First-principles data

ε-FeSi [P213] by GW (G0W0@PBE) (remark: doubtful: the step to a band edge, which was taken from another method's bands, may not hold here) → calculated Eg^dir 0.211 eV [experiment: smallest direct gap = 0.07 eV (cubic FeSi (B20), single crystal, 7 K, spectroscopic ellipsometry)]
YPt₂AgO₄ [I4/mmm, tetragonal] by GGA-PBEsol → calculated VBM–CBM gap 0.00 eV
FeCoMn2B4 [Pm] by LDA → density of states N(E) averaged over approximately EF ± 0.2 eV 0.602 states/eV per atom, spin polarisation in the vicinity of the Fermi level -33.21 %, largest local spin magnetic moment μ_spin 1.422 Bohr magnetons
CaCd2As2 [P-3m1], on the lattice of CaCd2P2 by PET-MAD-S 1.6 (machine-learned potential) → bulk elastic modulus 70 GPa
GeSc₂Se₂Te₂ [R-3m, rhombohedral], at 4 GPa by r²SCAN+rVV10 → V/N 25.7 Å3/atom
Ta2AsP [Pmm2] by GGA-PBEsol → density of states N(E) averaged over approximately EF ± 0.4 eV 0.194 states/eV per atom
lead metaantimonate (PbSb₂O₆) [P-31m, trigonal] by GGA-PBEsol → εs 16.2
ordered Sn₀.₅Ge₀.₅Se₂ [P2/m, monoclinic], +1.5% biaxial strain in the (100) plane by LDA → V/N 22.8 Å3/atom
HfZrTiN3 [P3m1] by optB88-vdW (remark: doubtful: it includes the strain energy of another functional's geometry) → E_f -1.98 eV per atom
wurtzite silicon carbide by GGA-PBE → calculated VBM–CBM gap 2.31 eV [experiment: band gap = 3.3 eV (2H, 298 K, indirect, approximate)]
Zn₂CdPAs [P4mm, tetragonal] by GGA-PBE → ρ 5.380 g/cm³, mean nearest-neighbour (NN) spacing 2.541 Å, unit cell dimension a 4.012 Å, length of lattice vector c 6.692 Å, average nearest-neighbor distance at the 9-coordinate Cd site 3.072 Å
CsHgAs3O6 [R3] by GGA-PBEsol → unit cell dimension a 9.763 Å, length of lattice vector c 7.981 Å, ρ 4.947 g/cm³, mean nearest-neighbour (NN) spacing 1.912 Å
CuPt₃ [Pmmm, orthorhombic], at 2.5 GPa by GGA-PBE → density of states N(E) averaged over approximately EF ± 0.2 eV 1.374 states/eV per atom
Ag₄GeCS₆ [Cm, monoclinic] by GGA-PBE → unit cell dimension a 7.005 Å, lattice parameter b 11.81 Å, length of lattice vector c 7.047 Å, ρ 4.042 g/cm³, mean nearest-neighbour (NN) spacing 2.134 Å, angle β between the conventional lattice vectors a and c 93.55 degrees
TaGaC₂ [P6₃mc, hexagonal] by PET-OMat-S+D3(BJ) (machine-learned potential) (remark: without LO-TO splitting) → highest phonon wavenumber at q = 0 (without LO–TO splitting) 798 cm⁻¹
ScSbTe2Se, sheet by HSE (remark: doubtful) → EA 4.41 eV
Na3BiSe3 [P213], at 1 GPa by HSE → calculated Eg^dir 2.592 eV
Zn₃LuPAs₂ [P-6m2, hexagonal], -0.5% uniaxial strain along [0001] by LDA → average Poisson strain 0.052 %
SnGe₂Si₃N₈ [Pm, monoclinic], at 10 GPa by r²SCAN (remark: doubtful) → orientationally averaged effective hole mass (harmonic average) 2.420 m0
BaSnO2Te [P4/mmm] by GGA-PBE → Fermi-level density of states 0.353 states/eV per atom, Voigt–Reuss–Hill shear modulus 30.61 GPa, VRH Young's modulus 78.50 GPa, elastic stiffness coefficient c11 117.4 GPa, elastic stiffness coefficient c12 78.50 GPa, elastic stiffness coefficient c13 12.81 GPa
Ga₄ZnCdO₈ [C2/m, monoclinic], +0.5% biaxial strain in the (001) plane by PBE+D3(BJ) → calculated Eg^dir 0.690 eV
Hg₃SnSe₃Te [P4mm, tetragonal] by LDA → V/N 24.2 Å3/atom
Sn₂CO [R-3m, rhombohedral] by SevenNet-l3i5 (machine-learned potential) → E_f 0.27 eV per atom
ZnN2O6 [Pa-3], +1.5% uniaxial strain along [111] by PET-MAD-S 1.6+D3(BJ) (machine-learned potential) → E(ε) − E(0) 0.456 meV per atom, σ_uniaxial (tensile > 0) 0.875 GPa
Sr2GaVO6 [Fm-3m] by TPSS (remark: doubtful: it includes the strain energy of another functional's geometry) → E_f -2.60 eV per atom
AlBiFe2O6 [R3], on the lattice of TiBiFe2O6 by GGA-PBEsol → mean nearest-neighbour (NN) spacing 1.966 Å, average nearest-neighbor distance at the 6-coordinate Al site 1.954 Å
PdPtTe4O10 [P-1] by HSE06@PBE → calculated VBM–CBM gap 1.93 eV
ordered Hg₀.₅Mg₀.₅Se [P3m1, trigonal] by r²SCAN0 → calculated VBM–CBM gap 1.95 eV
CuRuNb₂ [P4mm, tetragonal] by LAK → density of states N(E) averaged over approximately EF ± 0.2 eV 0.499 states/eV per atom, mean Fermi velocity ⟨vF⟩ 4.148 10⁵ m/s
Hf2N2S [P-3m1] by r²SCAN → elastic stiffness coefficient c13 103.0 GPa, elastic stiffness coefficient c33 290.5 GPa, elastic stiffness coefficient c44 102.3 GPa, Poisson's ratio (Hill) 0.288, longitudinal acoustic velocity (polycrystalline average) 5.551 km/s, transverse wave speed cT in a polycrystalline solid 3.030 km/s
BiNbTe5 [Pm], on the lattice of TaNbTe5 by GGA-PBE → mean nearest-neighbour (NN) spacing 2.782 Å, average nearest-neighbor distance at the 6-coordinate Bi site 3.151 Å
Sn2ZrTiO6 [Fm-3m] by TPSS → calculated Eg^dir 1.771 eV